DFT-PBE gives rocksalt lutetium monosulfide (No. 225) (+1.5% biaxial strain parallel to (001)) a volume of 20.1 Å³/atom. In experiments on unstrained LuS (Fm-3m), the volume is 18.82 Å³/atom (diffraction).
DFT-PBEsol predicts that B1 lead selenide (-1% biaxial strain parallel to (111)) has a lowest optical phonon at the zone centre (negative if imaginary) of 49.11 cm⁻¹.
DFT (r2SCAN) gives rocksalt tantalum carbide (No. 225) (at p = 5 GPa) a density of states within about 0.2 eV of the Fermi level of 0.298 states/eV per atom, a mean Fermi velocity of 10.12 10⁵ m/s, a Drude plasma energy (mean over directions) of 8.520 eV and a resistivity times mean free path, ρλ (mean over directions) of 6.940 10⁻¹⁶ Ω m². Experimentally, TaC (Fm-3m) at ambient pressure has a plasma energy of 7.9 eV (fit to optical phase data).
DFT-PBEsol gives NbPt2 (No. 71) (remark: doubtful) a density of 17.23 g/cm³.
PET-OMAD-S (machine-learned potential) gives Ba3SrN2Br2 (No. 6) an energy of formation of -1.33 eV/atom.
DFT-PBEsol gives IrO2 (P42/mnm) a lattice constant a of 4.471 Å, a lattice constant c of 3.154 Å, a density of 11.81 g/cm³, a mean distance to the nearest neighbour of 1.953 Å, a shortest distance from O to its first shell of neighbours of 1.953 Å and a longest distance from O to its first shell of neighbours of 1.987 Å. Measurements on it find a = 4.49, c = 3.14 Å (rutile) and a density of 11.7 g/cm³ (tetragonal, 298 K).
DFT-PBEsol gives sodium hexafluoroantimonate (NaSbF6) (No. 225) a bulk modulus of 23 GPa.
DFT-PBE gives Ga2AlNAs2 (No. 119) (+1% biaxial strain parallel to (001)) a volume of 19.5 Å³/atom.